Calculated properties

1. YSb<sub>3</sub>Se<sub>6</sub> (space group P2<sub>1</sub>/m): HSE06 theoretical bandgap 1.02 eV
2. Ba<sub>5</sub>Ga<sub>6</sub>O<sub>14</sub> (space group Cmc2<sub>1</sub>): HSE06 theoretical bandgap 4.62 eV
3. cristobalite-type BPO4 (space group I-4): r2SCAN theoretical bandgap 8.26 eV
4. SrZrTeO<sub>6</sub> (space group P312): an optimally tuned hybrid with spin-orbit coupling theoretical bandgap 5.63 eV
5. YBO<sub>3</sub> (space group Pnma): HSE06 theoretical bandgap 6.54 eV
6. Lu<sub>2</sub>Cu(SO<sub>4</sub>)<sub>2</sub>(TeO<sub>3</sub>)<sub>2</sub> (space group P-1): HSE06 theoretical bandgap 4.40 eV
7. RbK2(CO3)F (space group C2): HSE06 theoretical bandgap 5.70 eV
8. ABW-type LiZnPO<sub>4</sub>·H<sub>2</sub>O: HSE06 theoretical bandgap 6.22 eV
9. MgVP<sub>4</sub>O<sub>12</sub> (space group C2/c): HSE06 theoretical bandgap 3.92 eV
10. Sr3Pd3Ga2 (space group Pnma): r2SCAN theoretical bandgap 0.00 eV
11. Mg<sub>6</sub>SeS<sub>5</sub> (space group C2/m): HSE06 theoretical bandgap 3.53 eV
12. Rh<sub>3</sub>In<sub>2</sub>Sn<sub>2</sub> (space group C2/m): r2SCAN theoretical bandgap 0.00 eV
13. MgCl<sub>6</sub> (space group P-1): DD-RSH-CAM theoretical bandgap 5.67 eV
14. KY2CuS4 (space group Cmcm): HSE06 theoretical bandgap 1.94 eV
15. Cs2SiCl6 (space group Fm-3m): HSE06 theoretical bandgap 4.61 eV
16. Sr<sub>2</sub>IrO<sub>5</sub> (space group Pna2<sub>1</sub>): HSE06 theoretical bandgap 2.13 eV
17. Sr<sub>2</sub>WO<sub>5</sub> (space group C2/m): HSE06 theoretical bandgap 4.16 eV; vs expt.: Sr2WO5 (Pna21): band gap = 4.0 eV (powder, UV-vis diffuse reflectance)
18. AgMg<sub>2</sub>AlTe<sub>4</sub> (space group I-42m): HSE06 theoretical bandgap 2.68 eV
19. Li<sub>2</sub>Pt (space group P6/mmm): r2SCAN theoretical bandgap 0.00 eV
20. corundum-type V<sub>2</sub>O<sub>3</sub>: HSE06 theoretical bandgap 1.70 eV; vs expt.: V2O3 (C2/c): band gap = 0.6 eV (at an unstated temperature)
21. holmium orthoferrite (HoFeO<sub>3</sub>): HSE06 (remark: 4f levels left out) theoretical bandgap 3.63 eV; vs expt.: optical gap = 2.07 eV (taking the gap as direct, at room temperature, from a Tauc plot of absorbance, on a polycrystal)
22. CrTaO<sub>4</sub> (space group I4<sub>1</sub>md): r2SCAN+U theoretical bandgap 2.64 eV; vs expt.: CrTaO4 (alloy, P42/mnm): band gap = 2.82 eV (UV-vis diffuse reflectance)
23. LiCaAs (space group Pnma): HSE06 theoretical bandgap 1.86 eV
24. CuVO<sub>3</sub> (space group C2/c): HSE06 theoretical bandgap 1.48 eV